Calculated properties

[DFT-HSE06] TaAu2 (Immm, orthorhombic) (remark: without LO-TO splitting): highest zone-center phonon frequency = 159 cm⁻¹
[DFT-PBEsol] wolframite-type indium tantalate, -1% uniaxial strain along [100] (remark: without LO-TO splitting): highest zone-center phonon frequency = 807 cm⁻¹ [experiment: unstrained InTaO4 (P2/c): highest zone-centre phonon 829 cm⁻¹ (powder, Raman scattering)]
[CHGNet 0.3.0 (machine-learned potential)] Cu2NiSn (P4/mmm), -1.5% uniaxial strain along [110] (remark: without LO-TO splitting): highest zone-center phonon frequency = 195 cm⁻¹
[DFT-PBEsol] Cs3TaSeTe3 (R3m, rhombohedral) (remark: without LO-TO splitting): highest zone-center phonon frequency = 282 cm⁻¹
[SevenNet-l3i5 (machine-learned potential)] Pb2HgSSe2 (Cmc21, orthorhombic) (remark: without LO-TO splitting): highest zone-center phonon frequency = 213 cm⁻¹
[PBEsol+D3] Al2SeS (R3m, rhombohedral) (remark: without LO-TO splitting): highest zone-center phonon frequency = 489 cm⁻¹
[MACE-MPA-0 (machine-learned potential)] RhPt3Pd2 (P4/mmm, tetragonal) (remark: without LO-TO splitting): highest zone-center phonon frequency = 193 cm⁻¹
[PET-OMat-S (machine-learned potential)] KMg4As3 (P4/mmm, tetragonal) (remark: without LO-TO splitting): highest zone-center phonon frequency = 298 cm⁻¹
[PET-OMat-S (machine-learned potential)] Hf2RhCu3Al2 (P3m1, trigonal) (remark: without LO-TO splitting): highest zone-center phonon frequency = 331 cm⁻¹
[PET-OMat-S (machine-learned potential)] Ti3Cr3C4 (P3m1, trigonal) (remark: without LO-TO splitting): highest zone-center phonon frequency = 674 cm⁻¹
[DFT-PBEsol] V11Cu (Immm) (remark: without LO-TO splitting): highest zone-center phonon frequency = 301 cm⁻¹
[DFT (LDA)] CS2 (Pnma), at 2 GPa (remark: without LO-TO splitting): highest zone-center phonon frequency = 1543 cm⁻¹ [experiment: CS2 (Cmce) at ambient pressure: highest zone-centre phonon 1530 cm⁻¹ (ATR infrared)]